First-principles data

When MnFe4Pd2Ni [P4/mmm] is calculated with MGGAC, the net moment is 2.2 μB per atom.
When Co3Ni2 [P4/mmm] (biaxial ε_∥ = +2.25%, (110) plane) is calculated with vdW-DF-cx, the net moment is 1.2 μB per atom. Experimentally, unstrained Co0.6Ni0.4 (alloy, Fm-3m) has a saturation moment per atom of 1.33 μB.
We ran r2SCAN on Am2O2BrCl [P4mm] (biaxial ε_∥ = +3%, (100) plane) and found that its net moment is 2.0 μB per atom.
We ran M08-HX on Na2MnTeO6 [R3] (spins ferromagnetic) and found that its net moment is 0.3 μB per atom.
When Cr7Ge [I4/mmm] is calculated with SOGGA11, the net moment is 0.0 μB per atom.
We ran r2SCAN on Co2NiPt2 [R3m] and found that its net moment is 1.1 μB per atom.
When FeGa5 [I4/mcm] is calculated with r2SCAN, the net moment is 0.3 μB per atom.
When Ba2LaCoO6 [Fm-3m] (+1% biaxial strain in the (001) plane) is calculated with PBEsol, the net moment is 0.2 μB per atom.
We ran PBEsol on MnFe2Si [Fm-3m] (-2% biaxial strain in the (001) plane) and found that its net moment is 0.8 μB per atom. As measured, unstrained MnFe2Si (Fm-3m) has a saturation moment per atom of 0.55 μB (polycrystal, 3 K, vibrating sample magnetometry).
We ran MGGAC on Pr2SeH4 [R-3m] and found that its net moment is 0.6 μB per atom.
When Sr2FeTaO6 [Fm-3m] is calculated with HSE06, the net moment is 0.5 μB per atom.
When Mn2Co4AlGe [R-3m] is calculated with optPBE-vdW, the net moment is 1.1 μB per atom.
We ran LDA on C6H18Cr2N12 [R-3] (at p = 4 GPa) and found that its net moment is 0.2 μB per atom.
When LaFeO3 [P4mm] is calculated with MGGAC, the net moment is 0.0 μB per atom. In the lab, LaFeO3 (orthorhombic perovskite, Pnma) shows a saturation moment per atom of 0.0088 μB (single crystal, in a saturating field, weak ferromagnetic moment of canted antiferromagnet, bulk).
We ran PBEsol on GdCu2P2 [I4/mmm] and found that its net moment is 1.4 μB per atom.
When a sheet of AmOI is calculated with HSE06, the net moment is 2.0 μB per atom.
We ran LDA on MnP [Pnma] and found that its net moment is 0.5 μB per atom. When MnP (Pnma) is measured, the saturation moment per atom is 0.6 μB (low-temperature saturation value).
When CrRuP [Pnma] (at p = 7.5 GPa) is calculated with LMBJ, the net moment is 0.0 μB per atom.
When Y2Mo2O7 [Fd-3m] is calculated with TASK, the net moment is 0.4 μB per atom.
When Mg4MnCd3S4Te4 [Cm] is calculated with r2SCAN, the net moment is 0.3 μB per atom.
When Ba3SrFe2S9 [P3m1] is calculated with r2SCAN (remark: not the ground state), the net moment is 0.0 μB per atom.
We ran r2SCAN on LuCoF5 [C2/c] and found that its net moment is 0.4 μB per atom.
We ran r2SCAN on CoPt6In [P4/mmm] (biaxial ε_∥ = +1%, (001) plane) (remark: not the ground state) and found that its net moment is 0.4 μB per atom.
When Na3CrH6 [C2/m] (biaxial ε_∥ = -0.5%, (001) plane) is calculated with r2SCAN, the net moment is 0.3 μB per atom.
We ran PBEsol on TiFe4Zn [F-43m] (remark: doubtful) and found that its net moment is 0.9 μB per atom.
We ran vdW-DF2 on CuS2O7 [P-1] (on the lattice of CdS2O7) and found that its net moment is 0.1 μB per atom.
When FeAu5Ag2 [I4/mmm] is calculated with mBEEF, the net moment is 0.4 μB per atom.
We ran GAM on V3S2Te4 [P3m1] (constrained to the Nb3S2Te4 lattice) and found that its net moment is 0.4 μB per atom.
When Ce2Pd4CuGa3 [P-4m2] is calculated with PBEsol+SOC, the net moment is 0.1 μB per atom.
We ran rSCAN on Co2PtPd [Pmmm] and found that its net moment is 1.2 μB per atom.
When LaFe2Zn2C [P4/mmm] is calculated with HSE12, the net moment is 1.0 μB per atom.
We ran r2SCAN on CrFe2ZnN [P4/mmm] and found that its net moment is 1.2 μB per atom.